First-principles data

With TM, we obtain for BeZn3Te4 (P-43m) a volume of 26.2 Å³ per atom.
With PBEsol, we obtain for CaLuS2 (P4/mmm) a volume of 20.1 Å³ per atom.
With r2SCAN, we obtain for PtNi3Ge2Si2 (Amm2) a volume of 13.0 Å³ per atom.
With r2SCAN, we obtain for CsCdInBr2Cl4 (C2) a volume of 35.6 Å³ per atom.
With PBEsol, we obtain for Mo2VC (P63/mmc) a volume of 12.8 Å³ per atom.
With GFN1-xTB (tight binding), we obtain for GaAlP2 (P-4m2) (at 4.5 GPa) a volume of 20.7 Å³ per atom.
Calculations on Rb2ZnSiTe4 (I-42m) with OFR2 yield a volume of 32.8 Å³ per atom.
Calculations on Pb4SSe2Te (P2/m) (+0.8% isotropic strain within the (001) plane) with r2SCAN yield a volume of 30.4 Å³ per atom.
Calculations on CsRbAg2Te2 (P-3m1) with MS-PBEl yield a volume of 37.5 Å³ per atom.
With HSE06, we obtain for half-Heusler TiPdGe (+1.5% isotropic strain within the (110) plane) a volume of 17.4 Å³ per atom. When unstrained TiPdGe (P-62m) is measured, the volume is 15.52 Å³/atom (293 K, diffraction).
With SevenNet-0 (machine-learned potential), we obtain for KAlC2O6 (R-3) a volume of 11.8 Å³ per atom.
With r2SCAN, we obtain for CuAl3As2Te2 (P-4m2) a volume of 25.0 Å³ per atom.
With HISS, we obtain for KAg2SbSe4 (I-42m) (-0.5% biaxial strain in the (100) plane) a volume of 29.2 Å³ per atom.
With HSE06, we obtain for Hg2ZnSeTe2 (Imm2) a volume of 31.0 Å³ per atom.
With SG4, we obtain for Nb3CoAl3Ge2 (P-62m) a volume of 14.9 Å³ per atom.
With HISS+SOC, we obtain for Hf3WCN3 (Amm2) a volume of 11.3 Å³ per atom.
Calculations on Mo2TeSe3 (C2/m) with HSE06+D3(BJ) yield a volume of 19.9 Å³ per atom.
Calculations on zircon-type YVO4 (-1.5% isotropic strain within the (001) plane) with r2SCAN yield a volume of 13.0 Å³ per atom. Experiment gives unstrained YVO4 (I41/amd) a volume of 13.28 Å³/atom (diffraction).
Calculations on Mg4SeTe3 (R3m) with HISS yield a volume of 31.6 Å³ per atom.
Calculations on CsK2ScP2O8 (P-3m1) with vdW-DF2 yield a volume of 15.5 Å³ per atom. Measurements on it find a volume of 14.72 Å³/atom (293 K, diffraction).
With r2SCAN+D3(BJ)-ATM, we obtain for Sr2SnO4 (Pbam) a volume of 14.7 Å³ per atom.
Calculations on Al2In2P3As (P3m1) with LDA yield a volume of 23.0 Å³ per atom.
Calculations on NaIrF6 (R-3) with r2SCAN (remark: doubtful: two programs disagree under PBEsol) yield a volume of 14.4 Å³ per atom.
With PBEsol, we obtain for PtCd2 (Fm-3m) a volume of 21.3 Å³ per atom.